We ran AM05 on NbGe2 (space group Fddd, No. 70) and found that its density of states at the Fermi level is 0.440 states/eV per atom.
We ran vdW-DF on MnAu (space group Pm-3m, No. 221) (-0.5% strain applied along the [001] axis) and found that its volume is 17.5 Å³/atom.
When Ga2NAs (space group P3m1, No. 156) (-1.2% (0001) biaxial strain) is calculated with DFT (r2SCAN), the lattice constant a is 3.558 Å, the lattice constant c is 11.98 Å, the density is 5.778 g/cm³, the mean distance to the nearest neighbour is 2.110 Å, the shortest distance from As to its first shell of neighbours is 2.317 Å and the longest distance from As to its first shell of neighbours is 2.465 Å.
We ran DFT (PBE) on L12 Pd3Au (+2% (110) biaxial strain) and found that its lowest optical phonon at the zone centre (negative if imaginary) is 107.5 cm⁻¹.
Measurements on HfSiO4 (I41/amd) find a volume of 10.73 Å³/atom (diffraction). We ran MACE-MPA-0 (machine-learned potential) on HfSiO4 (space group F-43m, No. 216) and found that its volume is 23.4 Å³/atom.
We ran SCAN on BaPbHf2O6 (space group Pmm2) (+1.6% uniaxial strain along [001]) and found that its electron effective mass is 0.97 m_e.
We ran DFT (PBEsol) on half-Heusler DyPtBi and found that its volume is 24.7 Å³/atom.
When ordered Sn0.25Si0.75O2 (space group P-4m2, No. 115) is calculated with rSCAN, the electron effective mass is 0.75 m_e.